formula & space group & case & functional & remark & V/N [Å³/atom] & observed \\
\hline
orthorhombic LuSe5 & Cmcm, #63 & - & rev-vdW-DF2 & - & 26.6 & - \\
α-quartz silicon(IV) oxide & P3121, #152 & - & non-SCC DFTB (tight binding) & - & 12.3 & volume = 12.56 Å³/atom (diffraction) \\
rhombohedral Ni3IrTi3Si5 & R3m, #160 & (0001) plane strained biaxially by +2% & r2SCAN & - & 15.1 & - \\
Pd2NiSn & P4/mmm & - & r2SCAN & - & 15.0 & - \\
monoclinic C26H12F2N2O4 & P21/c, #14 & under an applied pressure of 2 GPa & HSE06+D3 & - & 9.2 & C26H12F2N2O4 (P21/c) at ambient pressure: volume = 10.64 Å³/atom (295 K, diffraction) \\
tetragonal dibarium ferrite & P4/mmm, #123 & parallel spins & PBEsol+U & doubtful & 14.1 & - \\
monoclinic Ga4In3P6As & Cm, #8 & (100) plane strained biaxially by -1.5% & PBEsol & - & 22.2 & - \\
SbAsTe3 & P21/m & - & SCAN+rVV10 & - & 31.3 & - \\
CaZr4N5 & I4/m & - & r2SCAN & - & 12.4 & - \\
tetragonal Pb4CdSe5 & I4/mmm, #139 & - & HSE06 & - & 28.4 & - \\
tetragonal Cr2VTa5 & I4/mmm, #139 & (110) plane strained biaxially by +1.5% & HSEsol & - & 15.7 & - \\
trigonal Al3CuCo2 & P3m1, #156 & - & EAM (force field) & - & 14.0 & - \\
SC16 gallium monoarsenide & - & -1.5% [111] uniaxial strain & N12 & - & 20.5 & unstrained GaAs (F-43m): volume = 22.59 Å³/atom (diffraction) \\
C10H10Br2N2 & P-1 & at 4 GPa & rVV10 & - & 9.6 & - \\
cubic AlPtCoTi & F-43m, #216 & - & SCAN & - & 13.7 & - \\
tetragonal NiPt3MnFe & P4mm, #99 & under an applied pressure of 4 GPa & PET-OMat-S (machine-learned potential) & not the ground state & 13.0 & - \\
tetragonal MgBa2N2 & I4/mmm, #139 & - & PBEsol & - & 23.1 & - \\
monoclinic ZrCr2S4 & C2/m, #12 & FM & PBEsol & - & 17.3 & - \\
tetragonal GaAgLiBO4 & I-4, #82 & - & PBEsol & - & 10.0 & - \\
trigonal GaRhSrO6 & P312, #149 & - & r2SCAN & - & 13.6 & - \\
hexagonal zinc monoselenide & P63/mmc, #194 & - & r2SCAN & - & 19.0 & ZnSe (F-43m): volume = 22.55 Å³/atom (diffraction) \\
CuHgAlTe3 & Cm & - & PBEsol & - & 29.1 & - \\
monoclinic SnCuAgTe3 & P21/m, #11 & +0.8% [100] uniaxial strain & SevenNet-l3i5 (machine-learned potential) & - & 27.2 & - \\
orthorhombic Co2MnB4 & Immm, #71 & 90° spin spiral & PBEsol & - & 7.5 & - \\